formula; space group; system; method; remark; result; measured
Cu2InGaO4; P-6m2; -; PBE0; -; computed E_gap 2.4 eV; -
VMoSe4; P21/m; in the WMoSe4 lattice; PBE+D3(BJ); -; magnetic moment per atom 0.1 μ_B/atom; -
W2Mo2S5Se3; -; freestanding sheet, +1.2% in-plane uniaxial strain perpendicular to the shortest lattice vector; r2SCAN meta-GGA; -; lateral strain ε_lat (in-plane) -0.261 %; -
Sn2HfS5Se; P3m1; -; HSE06 hybrid DFT; -; computed E_gap 1.4 eV; -
Ca6PAs3; R-3m; -; DFT (PBEsol); -; "stiffness matrix element C13 28.45 GPa; stiffness matrix element C33 69.89 GPa; stiffness matrix element C44 19.57 GPa"; -
SnSiO4; C2; -; DFT (PBE); doubtful; heat of formation -2.0 eV/atom; -
MnCdCl4; -; freestanding sheet, in the MgCdCl4 lattice; vdW-DF; -; ionization energy 6.8 eV; -
Ti2Ru4PtAl3; R3m; +1.5% uniaxial strain along [0001]; r2SCAN meta-GGA; -; mean lateral strain ε_lat -0.408 %; -
LaGaO3 (lanthanum gallium oxide); Imma; -; r2SCAN meta-GGA; doubtful: it includes the strain energy of another functional's geometry; heat of formation -3.0 eV/atom; -
In6GaSb7; R3m; -; revPBE; doubtful; mean density of states in a window of roughly ±0.4 eV centred on EF 0.041 states/eV per atom; -
Re4S4Se3Te; P3m1; -; PET-OMat-S (machine-learned potential); doubtful: it includes the strain energy of another functional's geometry; heat of formation -0.1 eV/atom; -
PbHgSe2; -; freestanding sheet, under an in-plane biaxial strain of +1.5%; r2SCAN meta-GGA; -; "mean nearest-neighbor separation 2.725 angstrom; vertical distance between the top and bottom atoms 5.070 angstrom; min. Hg–1NN distance 2.595 angstrom; largest Hg–ligand distance in the first coordination shell 2.595 angstrom"; -
Sb3InSe2Te4; -; sheet, -0.75% uniaxial strain in its plane, at right angles to a shortest lattice vector; PET-OMat-S (machine-learned potential); -; "strain energy 0.224 meV/atom; in-plane uniaxial stress (+ tensile, − compressive) -0.334 N/m"; -
Mg2Cd3STe4; Cm; -; DFT (PBE); -; mean atomic volume 33 Å^3/atom; -
NaCrO2 (sodium chromium oxide); C2/m; -; DFT (PBE); -; "orientationally averaged effective hole mass (harmonic average) 2.505 m0; highest spin magnetic moment among all atomic sites 2.733 Bohr magnetons"; -
NbWS4; -; freestanding sheet, under an in-plane biaxial strain of +1.5%; PET-OMat-S (machine-learned potential); without LO-TO splitting; maximum zone-center phonon frequency (no LO-TO splitting) 399 cm⁻¹; -
Al2PAs; Pmn21; -; PBEsol+D3(BJ); -; "Hill shear modulus 42.43 GPa; Young's modulus (Voigt–Reuss–Hill average) 108.9 GPa; Poisson's ratio (Voigt–Reuss–Hill average) 0.283; empirical Vickers hardness estimate 6.407 GPa; longitudinal acoustic velocity (polycrystalline average) 6.691 km/s"; -
Mg2SiO4 (dimagnesium silicate); P-3m1; uniaxial strain ε = +1% along [0001]; DFT-LDA; -; mean atomic volume 10 Å^3/atom; unstrained Mg2SiO4 (Pnma): volume 10.37 Å³/atom (295 K, diffraction)
GeSi4C; P3m1; (0001) biaxial strain, ε = -2%; DFT (PBEsol); -; mean atomic volume 17 Å^3/atom; -
Th2Zn; I4/mcm; -; PET-OMat-S (machine-learned potential); -; "Hill shear modulus 25.35 GPa; Young's modulus (Voigt–Reuss–Hill average) 67.55 GPa; stiffness matrix element C11 105.6 GPa; stiffness matrix element C12 57.45 GPa; stiffness matrix element C13 45.61 GPa; stiffness matrix element C33 97.97 GPa"; -
rhombohedral germanium(II) telluride; -; (0001) biaxial strain, ε = +2.25%; DFT (PBE); -; "unit-cell edge length a 4.321 angstrom; length of lattice vector c 10.69 angstrom; volumetric mass density 5.768 g/cm^3; mean nearest-neighbor separation 2.885 angstrom; min. Te–1NN distance 2.885 angstrom; largest Te–ligand distance in the first coordination shell 2.885 angstrom"; "unstrained GeTe (R3m): density 6.2 g/cm³ (approximate); unstrained GeTe (rhombohedral, R3m): a = 4.17, c = 10.71 Å"
TaW2MoS8; Pmm2; -; PBE+D3(BJ); -; heat of formation -1.0 eV/atom; -
LuF3 (lutetium(III) fluoride); P-3m1; (0001) biaxial strain, ε = +2.4%; DFT (PBE); doubtful; "length of lattice vector c 4.239 angstrom; min. F–1NN distance 2.119 angstrom"; -
CrNbO4; I-4m2; -; MACE-MPA-0 (machine-learned potential); -; mean atomic volume 13 Å^3/atom; -
SnHfSiO6; P2; +2% biaxial strain in the (001) plane; DFT (PBEsol); -; "strain energy 3.809 meV/atom; half-trace of the in-plane stress tensor (compression negative) 1.552 GPa"; -
MgZn2Te3; P3m1; (11-20) biaxial strain, ε = -1.6%; r2SCAN meta-GGA; -; mean atomic volume 30 Å^3/atom; -
SiO2; P6222; +2.4% biaxial strain in the (0001) plane; Tersoff (force field); -; "strain energy 5.348 meV/atom; half-trace of the in-plane stress tensor (compression negative) 2.517 GPa"; -
GaAlN2; Cm; -; MACE-MPA-0 (machine-learned potential); -; mean atomic volume 11 Å^3/atom; -
γ-TaNO; -; uniaxial strain ε = -1.5% along [010]; DFT (PBEsol); -; "largest Ta–ligand distance in the first coordination shell 2.331 angstrom; mean lateral strain ε_lat 0.459 %"; -
In2MnZrTe4; I-42m; -; PET-OMat-S (machine-learned potential); -; heat of formation -0.4 eV/atom; -
Cd4SeTe3; Pm; -; PET-OMat-S (machine-learned potential); -; energy relative to the Cm ordering with 42% unlike pairs -1.472 meV/atom; -
HfZrC2; P4/mmm; -; DFT (PBEsol); -; frequency of the lowest Γ-point optical mode (negative values denote imaginary frequencies) 185.6 cm⁻¹; -